Calculated properties

| compound | symmetry | system | functional | remark | volume [Å^3/atom] | lab value |
|---|---|---|---|---|---|---|
| B$_4$SbP$_3$ | P-43m, no. 215 | - | PBE | - | 13 | - |
| fluorite MgF$_2$ | - | - | PBE | - | 10 | MgF2 (P42/mnm): volume 10.87 Å³/atom (diffraction) |
| Ga$_5$NAs$_4$ | R3m, no. 160 | - | GFN1-xTB (tight binding) | - | 22 | - |
| Pd4Au3Ag | C2/m | +1.5% biaxial strain in the (100) plane | MACE-MPA-0 (machine-learned potential) | - | 17 | - |
| PtSi | P6$_3$mc, no. 186 | - | rVV10 | - | 20 | PtSi (Pnma): volume 14.79 Å³/atom (diffraction) |
| NiTi$_2$S$_2$Se$_2$ | C2/m, no. 12 | - | SevenNet-0 (machine-learned potential) | - | 17 | - |
| ordered Hf$_{0.25}$Ti$_{0.75}$Si$_{0.5}$Ge$_{0.5}$ | Pm, no. 6 | - | PET-OMAD-S (machine-learned potential) | - | 16 | - |
| ilmenite-type MgGeO3 | R-3 | - | rigid-ion Morse (force field) | - | 10 | volume 9.67 Å³/atom (diffraction) |
| ScCoTe | P-43m, no. 215 | - | PBEsol | - | 19 | - |
| Ag$_2$ZnIn$_2$S$_5$ | P3m1, no. 156 | (0001) plane strained biaxially by +3% | PBE+D3(BJ) | - | 25 | - |
| TaNbO$_5$ | Pmn2$_1$, no. 31 | (001) plane strained biaxially by -3% | LDA | - | 13 | - |
| KLiMn$_3$O$_6$ | C2, no. 5 | - | PBEsol | - | 12 | - |
| TaPtS$_2$Se$_2$ | P-3m1, no. 164 | - | PBE+D3(BJ) | - | 20 | - |
| Si$_8$C$_3$Ge$_5$ | Cm, no. 8 | - | GFN1-xTB (tight binding) | - | 18 | - |
| ordered In$_{0.75}$Ga$_{0.25}$Te$_{0.5}$Se$_{0.5}$ | F222, no. 22 | - | PET-MAD-S 1.6 (machine-learned potential) | - | 30 | - |
| TiTaAl6 | C2/m | +2% biaxial strain in the (001) plane | PBEsol | - | 16 | - |
| ordered In$_{0.5}$Sc$_{0.5}$N | P-4m2, no. 115 | - | PBEsol | - | 15 | - |
| Ge3Si | P3m1 | -0.75% biaxial strain in the (0001) plane | Tersoff (force field) | - | 22 | - |
| Y2ScGaN4 | R3m | - | PBEsol | - | 12 | - |
| β-PbF$_2$ | - | - | MACE-MPA-0 (machine-learned potential) | - | 18 | volume 17.46 Å³/atom (diffraction) |
| ZnSe | - | (001) plane strained biaxially by +2% | RPBE | - | 26 | unstrained ZnSe (F-43m): volume 22.76 Å³/atom (diffraction) |
| rhombohedral perovskite KNbO$_3$ | - | - | PBE | - | 14 | KNbO3 (P4mm): volume 12.98 Å³/atom (diffraction) |
| HfAu$_3$ | R-3m, no. 166 | - | PET-OMat-S (machine-learned potential) | - | 19 | - |
| SrCa | P4/mmm | - | PBEsol | - | 46 | - |
| SrRuO$_3$ | Cmcm, no. 63 | pressurized to 20 GPa | PBEsol | - | 11 | SrRuO3 (Pnma) at ambient pressure: volume 12.08 Å³/atom (diffraction) |
| W2SSe3 | P-3m1 | - | PET-OMat-S+D3(BJ) (machine-learned potential) | - | 19 | - |
| Au$_4$InSb | F-43m, no. 216 | pressurized to 4 GPa | SCAN | - | 19 | - |
| MgSnO$_3$ | R32, no. 155 | - | rigid-ion Morse (force field) | - | 11 | - |
| La$_3$MnBr$_3$ | Pm-3m, no. 221 | spin-polarized, FM | PBE | - | 32 | - |
| CuAu-ordered GaP$_{0.5}$As$_{0.5}$ | - | (001) plane strained biaxially by +1.6% | GFN1-xTB (tight binding) | - | 24 | - |
| TiBr$_4$ | C2/c, no. 15 | - | PET-MAD-S 1.6+D3(BJ) (machine-learned potential) | - | 30 | TiBr4 (Pa-3): volume 35.67 Å³/atom (diffraction) |
| Al$_3$Fe | Pm-3m, no. 221 | - | PBE | doubtful | 14 | - |